BaMgOS in No. 160 by PBE => formation energy -2.01 eV/atom
La2Rh2Li in P4/mbm by RPBE => volume 23.9 Å³/atom
ScTaO4 in Cmmm by PBE => lattice constant a 6.720 Å, lattice constant b 6.940 Å, lattice constant c 3.137 Å, density 6.580 g/cm³, mean distance to the nearest neighbour 2.013 Å
Ca3SeTe2 in P-6m2 by LDA => electron effective mass 0.48 m_e
Cs4SnGeBr12 in No. 166, +1.12% shear strain between [1-100] and [0001] by HSE06@PBE => calculated band gap 2.02 eV
willemite-II silicon nitride, +1.5% uniaxial strain along [111], other dimensions held by PBEsol => calculated smallest direct gap 4.014 eV [experimental value: unstrained Si3N4 (cubic spinel, Fd-3m): band gap 4.8 eV (powder, soft X-ray absorption and emission spectroscopy)]
β-Hg2MoO4 in P21/c by r2SCAN+D3(BJ) => hole mass (harmonic mean over directions) 0.878 m_e
chromium mononitride in No. 187 by LAK => density of states within about 0.2 eV of the Fermi level 0.735 states/eV per atom, mean Fermi velocity 3.226 10⁵ m/s
stishovite (silicon dioxide) in No. 136 by PBEsol => static dielectric constant 10.6 [experimental value: SiO2 (amorphous, vitreous silica): static permittivity 3.8 (293 K)]
Al2Mn in No. 225 by vdW-DF-cx => formation energy 0.14 eV/atom
CdHgSe2 in No. 156, -1.5% biaxial strain in the (11-20) plane by PBE+D3 => energy relative to the unstrained cell 2.045 meV/atom, mean in-plane stress, positive in tension -0.729 GPa
InGaCdO4 in No. 160, +4.5% shear strain between [1-100] and [11-20] by PBE => calculated smallest direct gap 0.561 eV
hafnia in No. 205 by PBEsol => Poisson's ratio (Hill average) 0.317, longitudinal speed of sound in a polycrystal 6.163 km/s, transverse speed of sound in a polycrystal 3.191 km/s, elastic Debye temperature 473.1 K [experimental value: HfO2 (P21/c): Debye temperature 484 K (polycrystal, from elastic constants, from sonic-resonance elastic moduli); HfO2 (phase not stated): Poisson's ratio 0.2]
rock-salt GaAs in Fm-3m by GFN1-xTB (tight binding) => shear modulus (Hill average) 19.28 GPa, Young's modulus (Hill average) 52.87 GPa, energy relative to the wurtzite structure 209.5 meV/atom [experimental value: GaAs (F-43m): Young's modulus 118 GPa; GaAs (zincblende, F-43m): shear modulus 48.8 GPa (isotropic polycrystal average)]
BaCaTiSnO6 in I-4 by PBEsol (remark: doubtful) => hole mass (harmonic mean over directions) 2.668 m_e
In5P2As3 in No. 44 by r2SCAN+rVV10 => calculated smallest direct gap 0.369 eV [experimental value: In5P2As3 (alloy, F-43m): band gap 0.79 eV (film, 77 K, photoluminescence)]
Ge3Si in No. 12 by PBEsol => volume 22.2 Å³/atom
diamond cubic tin by LDA (remark: without LO-TO splitting) => highest zone-center phonon 187 cm-1 [experimental value: Sn (alpha-Sn, diamond structure, Fd-3m): highest zone-centre phonon 197 cm⁻¹ (film, Raman spectroscopy)]
In3GaO6 in No. 146, -2.4% biaxial strain in the (0001) plane, other dimensions held by SCAN => electron effective mass 0.22 m_e
AlGaAsP in No. 25, +1.2% biaxial strain in the (010) plane by HSE06@PBE => calculated smallest direct gap 2.075 eV
LiCaAlP2 in No. 47 by WC => density of states within about 0.2 eV of the Fermi level 0.506 states/eV per atom
RuGe in No. 198, on the lattice of RuSi by MACE-MPA-0 (machine-learned potential) => bulk modulus 337 GPa
In2AlSb3 in No. 156 by r²SCAN => calculated smallest direct gap 0.394 eV
In6TeSe2S3 in No. 8 by PBE+D3(BJ) => electron effective mass 0.09 m_e